Calculated properties

| Compound | Space group | Case | Theory | Result | measured |
|---|---|---|---|---|---|
| indium aluminum oxide (InAlO3) | P6_3/mmc, No. 194 | H at an interstitial site (H_i) | derived from HSE06, and from the study of a defect (r2SCAN, against HSE06's band edges) | ΔEf(H⁺) for EF at the donor level of hydrogen 2.33 eV | - |
| copper tantalum oxide (CuTaO3) | R-3c, No. 167 | - | hybrid DFT (HSE06) | calculated energy gap 2.20 eV | band gap 2.23 eV (powder, diffuse reflectance) |
| LaPr3 intermetallic | I4/mmm, No. 139 | (1 1 2) surface plane | DFT (r2SCAN) | surface energy γ 0.80 J/m2 | - |
| InGa2Te3 | C2/m | - | DD-r2SCANH with spin-orbit coupling | difference between the lowest direct and fundamental band gaps (E_dir − Eg) in DD-r2SCANH 0.02 eV | - |